Simulation summary

Within LAK, PtAg3Ga4 (R3) is found to have a DOS within ~0.2 eV of E_F of 0.341 states/eV per atom. Within mBEEF, LaYLu2O6 (P4/mmm) is found to have a cell volume per atom of 14.8 Å^3/atom. Within EAM (force field), PtNi7 (P-6m2) is found to have an incompressibility of 186 GPa. Within PBEsol, RuCo4Ir3 (Pmmm) is found to have a formation energy of 0.05 eV per atom. Au2AlInS4 (P222_1) was studied in PBEsol, where its hole eff. mass (directional harmonic avg.) equals 1.037 m₀. Within HSE12s, CoPdNiSi6 (P3m1) is found to have a calculated VBM–CBM gap of 0.00 eV. Within HSE06+D3, C6H4N2O (P2_1/c) (under an applied pressure of 0.5 GPa) is found to have a longest O–neighbour distance in the first coordination sphere of 1.284 Å and a volume strain ε_V of -3.404 %. NbPt (P4/nmm) (lattice fixed to that of NbCu) was studied in r²SCAN (remark: doubtful), where its average v_F equals 4.993 10⁵ m/s. MgBi2O6 (P42/mnm) (-1.5% uniaxial strain along [110]) was studied in HSE06, where its calculated smallest direct gap equals 1.073 eV. In the lab, MgBi2O6 (P42/mnm) shows an optical gap of 1.8 eV (at an unstated temperature, on a degenerate n-type polycrystal). Zn2CrO4 (C2/c) was studied in N12, where its net spin moment equals 0.29 μB per atom. Within HSE06, ZrPb (Cmcm) is found to have a cell volume per atom of 24.5 Å^3/atom. Within HSE06, Al4PAsSb2 (Cm) (-1.5% uniaxial strain along [001]) is found to have a calculated VBM–CBM gap of 1.49 eV.